Computed values

With SevenNet-l3i5 (machine-learned potential), we obtain for Pt3O4 in Pm-3n a formation energy of -0.4 eV/atom. Experiment gives Pt3O4 (cubic) a formation enthalpy of -163 kJ/mol.
Calculations on Pb substituting for Sn in SnTe in Pnma (1 in 16) with PET-MAD-S 1.6 (machine-learned potential) (remark: doubtful: it includes the strain energy of another functional's geometry) yield a substitution energy E_sub of -0.4 eV.
With DFT-r2SCAN, we obtain for a 2D form of CoI3 in R-3, no. 148 (thickness of 3 layers) an orientationally averaged effective hole mass (harmonic average) of 0.669 m0.
Calculations on the (11-20) surface plane of LaRuCo2 in R3m, no. 160 (slab thickness = 6.2 Å) with DFT-PBEsol yield an E_vac − EF of 3.7 eV.
With r2SCAN+SOC, we obtain for the (11-20) surface plane of RhPtCu2 in R3m, no. 160 (slab thickness = 4.0 Å) an E_vac − EF of 4.7 eV.
With DFT-PBEsol, we obtain for Cu2SbTe3 in Cc a lowest zone-center optical phonon frequency (negative if imaginary) of 23.99 cm^-1.
Calculations on a neutral As self-interstitial (As_i) in In4Ga3As4Sb3 in Cm, no. 8 (42-atom supercell, referenced to the pure elements) with SG4 (remark: doubtful: it includes the strain energy of another functional's geometry) yield a ΔEf of 1.5 eV.
Calculations on a neutral F interstitial in InAlPAs in I212121 (32-atom cell) with DFT-r2SCAN yield a maximum host-atom displacement of 0.453 Å.
With PET-OMat-S (machine-learned potential), we obtain for MoMn2B4 in Immm a mean atomic volume of 9 A^3/atom.
With BEEF-vdW, we obtain for Bi substituting for Se (site 4 of 4) in 4H-NbSe2 in P-6m2 (1 in 24) a substitution energy E_sub of 1.8 eV.
With DFT-r2SCAN, we obtain for Hg2SiTe4 in I-4 a cell parameter a of 6.139 Å and a cell parameter along the c axis of 12.27 Å. Measurements on it find a = 6.047, c = 12.012 Å (293 K, powder X-ray diffraction).
With DFT-HSE06, we obtain for a neutral Ga vacancy (V_Ga) (site 2 of 6) in Ga6N5As in Cm, no. 8 (24-site supercell) (remark: doubtful: a label or description may not fit the structure that was computed) a density of electronic states g(E) within roughly 0.4 eV on either side of the Fermi level of 0.171 states/eV per atom.
Calculations on a neutral Zr vacancy (V_Zr) (6-fold site) in Zr4AuN3 in P63/mmc, no. 194 (48-atom supercell, referenced to the pure elements) with r2SCAN+SOC (remark: doubtful: it includes the strain energy of another functional's geometry) yield a ΔEf of 3.5 eV.
Calculations on the (110) surface plane of BaCd2 in Imma, no. 74 (slab thickness = 8.8 Å) with DFT-HSE06 yield a density of electronic states g(E) within roughly 0.2 eV on either side of the Fermi level of 0.745 states/eV per atom.
With DFT-r2SCAN, we obtain for a neutral Ba self-interstitial (Ba_i) in Ba8RhPt3 in R-3m, no. 166 (24-atom supercell, referenced to the pure elements) a ΔEf of 1.6 eV.
Calculations on Sr2SiO4 in I4/mmm, no. 139 with rSCAN yield a calculated bandgap energy of 4.7 eV.
With DFT-r2SCAN, we obtain for Fe2Co2Al7 in C2/m, no. 12 a density of electronic states g(E) within roughly 0.4 eV on either side of the Fermi level of 0.385 states/eV per atom, a degree of spin polarisation around EF of -27.07 % and a maximum local spin moment of 1.857 Bohr magnetons.
Calculations on Mo replacing Si (Mo_Si) in A15 Nb3Si in Pm-3n, no. 223 (1 of 8 replaced) with DFT-r2SCAN yield a cell parameter a of 5.111 Å, a mean distance between the dopant and its 12 nearest neighbours of 2.885 Å and a ΔV/V (per-atom volumes) of 0.737 %.
With DFT-PBEsol, we obtain for U2Co2Sn in P4/mbm, no. 127 a density of electronic states g(E) within roughly 0.2 eV on either side of the Fermi level of 1.799 states/eV per atom, a degree of spin polarisation around EF of 55.17 % and a maximum local spin moment of 0.724 Bohr magnetons.
Calculations on Pt4Ag5 in I4/mmm with r2SCAN+SOC yield a density of electronic states g(E) within roughly 0.4 eV on either side of the Fermi level of 0.604 states/eV per atom.
With HISS, we obtain for the (110) surface plane of half-Heusler LiGaSi (slab thickness = 16.4 Å) (remark: doubtful: the gap is so narrow that the bands may be crossed or inverted) a calculated bandgap energy of 0.1 eV.
Calculations on Zn3In2Se6 in R3, no. 146 with BEEF-vdW yield a formation energy of -0.6 eV/atom.
With HSEsol, we obtain for the (10-10) surface plane of Ni2Cu3Al3 in P-62m, no. 189 (slab thickness = 5.6 Å) a density of electronic states g(E) within roughly 0.2 eV on either side of the Fermi level of 0.404 states/eV per atom.
With DFT-r2SCAN, we obtain for the (110) surface plane of Ir2CoZn in P4mm, no. 99 (slab thickness = 7.6 Å) a density of electronic states g(E) within roughly 0.2 eV on either side of the Fermi level of 0.830 states/eV per atom, a degree of spin polarisation around EF of -24.71 % and a maximum local spin moment of 1.941 Bohr magnetons.
With rev-vdW-DF2, we obtain for Ge replacing As (Ge_As) in ordered InP0.75As0.25 in Pmm2, no. 25 (1 of 4 replaced) (remark: doubtful: it includes the strain energy of another functional's geometry) a substitution energy E_sub of 1.2 eV.
Calculations on the (10-10) surface plane of NbMnAs in P-62m, no. 189 (slab thickness = 11.1 Å) with DFT-r2SCAN (remark: not the ground state) yield a magnetic moment of 1.1 μB per atom.
Calculations on a neutral S vacancy (V_S) in Mo2SSe2Te in P3m1, no. 156 (24-atom supercell, referenced to the pure elements) with DFT (LDA) (remark: doubtful: it includes the strain energy of another functional's geometry) yield a ΔEf of 3.8 eV.
With OFR2, we obtain for B2 YRh a density of electronic states g(E) within roughly 0.4 eV on either side of the Fermi level of 0.475 states/eV per atom.
With DFT-HSE06, we obtain for the (100) surface plane of CaAu2In2 in I4/mmm, no. 139 (slab thickness = 6.5 Å) a calculated bandgap energy of 0.0 eV.
Calculations on a 2D form of Te2Se in P63mc, no. 186 (1-layer-thick film) with HISS+SOC yield a calculated bandgap energy of 0.9 eV.
Calculations on the (001) surface of Hf3Cr2N5 in I4/mmm (10.9 Å film) with DFT-r2SCAN yield an E_vac − EF of 2.1 eV.
With MS0, we obtain for Pt5Cu4 in P1 a density of electronic states g(E) within roughly 0.4 eV on either side of the Fermi level of 0.808 states/eV per atom.